CsZnP (P-6m2), -1.6% uniaxial strain along [1-100] / PBEsol / directional harmonic mean hole mass ⟨1/m_h*⟩⁻¹: 0.256 mₑ / strain-induced change in total energy: 2.076 meV/atom / σ_uniaxial (tensile > 0): -1.463 GPa
Na2CaSiSe4 (I-42m) / MVS / m_e*: 0.52 mₑ
paramontroseite VO2 (Pnma), -2% uniaxial strain along [001] / PBEsol+DMFT / largest persistent d-electron local moment in the paramagnet: 0.707 Bohr magnetons / instantaneous d-shell moment (maximum over sites): 1.586 Bohr magnetons / QP mass enhancement: 2.124
FeHg2Al3Ga3 (P-62m) / PBEsol / magnetic moment per atom: 0.06 μB per atom
Mg2ZnO3 (P-3m1) / HSE06 / theoretical bandgap energy: 4.95 eV
rhombohedral BiAlO3 (R3c) / r2SCAN+rVV10 / directional harmonic mean hole mass ⟨1/m_h*⟩⁻¹: 1.730 mₑ
BaLaNO (R3m) / MACE-MPA-0 (machine-learned potential) / V/N: 20.0 Å³ per atom
Y4SeTe5 (C2/m), -1.2% biaxial strain in the (010) plane / r2SCAN / N(E) within ~0.2 eV of E_F: 0.081 states/eV per atom / strain-induced change in total energy: 2.340 meV/atom / average in-plane stress (tensile positive): -0.907 GPa
BaSrCrNbO6 (F-43m), spins alternating (001) planes / PBEsol / V/N: 12.4 Å³ per atom
ScIrTiSi2 (C2/m) / r2SCAN / formation energy per atom: -0.96 eV/atom
NbCo4Ti5 (P4/mmm), at 3 GPa / PBEsol+DMFT / largest persistent d-electron local moment in the paramagnet: 0.479 Bohr magnetons / instantaneous d-shell moment (maximum over sites): 1.757 Bohr magnetons / QP mass enhancement: 1.560
SbTaO4 (Cmc21) / r2SCAN / V/N: 13.8 Å³ per atom; vs measured: SbTaO4 (Pnna): volume = 13.37 Å³/atom (diffraction)
TiW3S6Se2 (R-3m) / PET-OMAD-S (machine-learned potential) / minimum optical phonon frequency ω_min at the Γ point (imaginary modes negative): -138.8 cm-1
Pt4Se (P-421c) / HSEsol (remark: doubtful: the average over energy may be far from the value at the Fermi level itself, and can even change the other way) / N(E) within ~0.2 eV of E_F: 0.333 states/eV per atom
Sc6GeTe3Se2 (C2/m) / PBEsol (remark: without LO-TO splitting) / highest-frequency Γ mode without LO–TO splitting: 263 cm-1
TlCuSe (P63/mmc), on the lattice of KCuSe / LDA / theoretical bandgap energy: 0.00 eV; vs measured: TlCuSe (P4/nmm): band gap = 0.56 eV (polycrystal, doped, Arrhenius fit of Hall carrier density)